crystal	space group	system	theory	volume [Å^3/atom]	expt.
ScTi3C4	Cmmm	biaxial ε∥ = +1.5%, (010) plane	PBE	11.0	-
TiVGe4	F222	uniaxial strain ∥ [100]: -0.8%	PBE	15.4	-
Pb2ZrTiO6	P4mm	-	PET-MAD-S 1.6 (machine-learned potential)	13.6	-
IrRhCu6	P-6m2	-	r2SCAN	12.2	-
Zn2SSe	P3m1	-	Stillinger-Weber (force field)	21.4	-
RbCaInP2	P-4m2	-	PET-MAD-S 1.6 (machine-learned potential)	34.4	-
GaAl4As3Sb2	R3m	-	PET-OMat-S (machine-learned potential)	26.2	-
AlNbTe2	P-3m1	-	PBE	24.1	-
Hf3Nb2C5	R-3m	at p = 10 GPa	r2SCAN	11.5	-
rock-salt CsF	-	at p = 3 GPa	r2SCAN	24.8	CsF (Fm-3m) at ambient pressure: volume = 27.11 Å³/atom (diffraction)
WMoN2	P3m1	uniaxial strain ∥ [0001]: +1.5%	PBEsol	11.6	-
In2GaAlN4	P3m1	biaxial ε∥ = +0.5%, (0001) plane	GFN1-xTB (tight binding)	15.1	-
Sc2BN3	P-3m1	-	SevenNet-0 (machine-learned potential)	8.9	-
SnSi2	Fm-3m	-	GFN1-xTB (tight binding)	21.8	-
Pb2ZrNbO6	P4/mmm	uniaxial strain ∥ [001]: +2%	PBE	14.4	-
In2Ga2AlAs5	R3m	-	PBEsol	24.9	-